Computed values

formula & space group & system & functional & remark & average volume per atom [Å^3/atom] & measured \\
\hline
AgGaS$_2$ (silver gallium disulfide) & P3m1 & - & DFT-r2SCAN & - & 18.9 & AgGaS2 (I-42d): volume = 21.15 Å³/atom (diffraction) \\
Ta$_4$ZnGeC$_2$ & P-6m2 & - & rSCAN & - & 14.2 & - \\
LuRhF$_6$ & R-3 & - & DFT-PBEsol & doubtful: two programs disagree under PBEsol & 15.0 & - \\
HfTe & I41md & - & DFT-HSE06 & - & 23.3 & - \\
K$_2$Ag$_2$ThS$_4$ & C2/m & -0.8% uniaxial strain along [100] & DFT-HSE06 & - & 25.4 & - \\
LaCr$_2$Si$_2$C & P4/mmm & +1% uniaxial strain along [001] & r2SCAN+rVV10 & - & 14.5 & - \\
TaPdGe & P-6m2 & - & PET-OMat-S (machine-learned potential) & - & 16.1 & - \\
Al$_3$BN$_2$P$_2$ & P-4m2 & - & optB88-vdW & - & 13.3 & - \\
Pt3Al & Pm-3m & -0.8% biaxial strain in the (110) plane & HISS+SOC & - & 14.3 & - \\
InAl$_3$PSb$_3$ & R3m & -1% uniaxial strain along [11-20] & DFT-HSE06 & - & 28.2 & - \\
Pt$_3$Rh & P6$_3$/mmc & - & DFT-r2SCAN & - & 15.0 & - \\
LaCuAs & P6$_3$/mmc & - & PET-MAD-S 1.6 (machine-learned potential) & - & 21.4 & - \\